{"compound": "Rb2Sc2F4Br3Cl", "space_group": "I4mm", "method": "r2SCAN+D3(BJ)", "energy of formation [eV/atom]": -3.1}
{"compound": "dititanium nitride", "space_group": "R-3m, rhombohedral", "method": "r2SCAN meta-GGA", "energy of formation [eV/atom]": -1.4, "experiment": "Ti2N (P42/mnm): formation enthalpy -397.4 kJ/mol (handbook value quoted as experimental)"}
{"compound": "O6PbSrTe", "space_group": "P312, trigonal", "method": "MACE-MPA-0+D3(BJ) (machine-learned potential)", "energy of formation [eV/atom]": -1.8}
{"compound": "Cd3Zr", "space_group": "P4/mmm", "method": "r2SCAN meta-GGA", "energy of formation [eV/atom]": -0.1}
{"compound": "Cd3HgMg2S3Te3", "space_group": "P31m, trigonal", "method": "r2SCAN meta-GGA", "energy of formation [eV/atom]": -0.8}
{"compound": "Na2AcYSe4", "space_group": "P2/m", "method": "DFT (PBEsol)", "energy of formation [eV/atom]": -1.7}
{"compound": "Cu2HgSSe3Sn", "space_group": "Cm, monoclinic", "method": "DFT-LDA", "energy of formation [eV/atom]": -0.3}
{"compound": "F6KLiPt", "space_group": "P312, trigonal", "method": "r2SCAN meta-GGA", "energy of formation [eV/atom]": -2.3}
{"compound": "Zr4Ti4SiGe3", "space_group": "I4mm", "method": "r2SCAN+D3(BJ)", "energy of formation [eV/atom]": -0.9}
{"compound": "TiPd7", "space_group": "I4/mmm", "method": "PET-OMAD-S (machine-learned potential)", "energy of formation [eV/atom]": -0.4}
{"compound": "ordered In0.5Ga0.5Sb", "space_group": "Cm, monoclinic", "method": "HSE06 hybrid DFT", "energy of formation [eV/atom]": -0.2}
{"compound": "BrClGaI", "space_group": "P21/m, monoclinic", "method": "PET-MAD-S 1.6+D3(BJ) (machine-learned potential)", "energy of formation [eV/atom]": -1.0}
{"compound": "Al3Co4In3Ni2", "space_group": "I4/mmm, tetragonal", "method": "BEEF-vdW", "energy of formation [eV/atom]": -0.2}
{"compound": "scandium tantalate", "space_group": "P21/c, monoclinic", "method": "r2SCAN+rVV10", "remark": "doubtful: it includes the strain energy of another functional's geometry", "energy of formation [eV/atom]": -3.5}
{"compound": "BK3P2", "space_group": "C2/c, monoclinic", "method": "BEEF-vdW", "energy of formation [eV/atom]": -0.5}
{"compound": "D019 Ir3W", "method": "DFT (PBEsol)", "energy of formation [eV/atom]": -0.4}
{"compound": "TaNiCuAl", "space_group": "F-43m", "method": "SCAN", "energy of formation [eV/atom]": -0.3}
{"compound": "Cs4SiCN4", "space_group": "C2/m", "method": "PBEsol+D3(BJ)", "remark": "doubtful: it includes the strain energy of another functional's geometry", "energy of formation [eV/atom]": -0.5}
{"compound": "BaBi2S6", "space_group": "P-31m", "method": "r2SCAN+D3(BJ)", "remark": "doubtful: it includes the strain energy of another functional's geometry", "energy of formation [eV/atom]": -0.5}
{"compound": "BaGaPdSr", "space_group": "R3m, rhombohedral", "method": "DFT-LDA", "energy of formation [eV/atom]": -0.5}
{"compound": "aluminium vanadate", "space_group": "F-43m, cubic", "method": "RPA@r2SCAN", "energy of formation [eV/atom]": -2.7}
{"compound": "CdInRh", "space_group": "Imma, orthorhombic", "method": "HSE06 hybrid DFT", "energy of formation [eV/atom]": -0.4}
{"compound": "BiCa2O6Sc", "space_group": "R-3, rhombohedral", "method": "DFT (PBEsol)", "energy of formation [eV/atom]": -2.5}
{"compound": "Cd2Hg2SeTe3", "space_group": "Fmm2, orthorhombic", "method": "DFT (PBEsol)", "energy of formation [eV/atom]": -0.3}
{"compound": "SnTe2", "space_group": "I4/mmm", "method": "r2SCAN+rVV10", "energy of formation [eV/atom]": -0.1}
{"compound": "AlGaYZn2", "space_group": "Imm2, orthorhombic", "method": "MACE-MPA-0 (machine-learned potential)", "energy of formation [eV/atom]": -0.4}
{"compound": "AgGa5Zr", "space_group": "P4/mmm, tetragonal", "method": "PET-OMat-S (machine-learned potential)", "energy of formation [eV/atom]": -0.2}
{"compound": "As2Mg2NaRb", "space_group": "P4mm, tetragonal", "method": "PBEsol+D3(BJ)", "energy of formation [eV/atom]": -0.7}
{"compound": "LiPdTiTl", "space_group": "F-43m, cubic", "method": "HSE06 hybrid DFT", "remark": "doubtful: it includes the strain energy of another functional's geometry", "energy of formation [eV/atom]": -0.4}
{"compound": "CuHgNaSe4Sn", "space_group": "I-4, tetragonal", "method": "DFT (PBEsol)", "energy of formation [eV/atom]": -0.4}
{"compound": "Cd2Hg2S3Se", "space_group": "Pmm2, orthorhombic", "method": "AM05", "energy of formation [eV/atom]": -0.4}
{"compound": "FNa2NbO3", "space_group": "I4mm, tetragonal", "method": "RPA@r2SCAN", "energy of formation [eV/atom]": -2.7}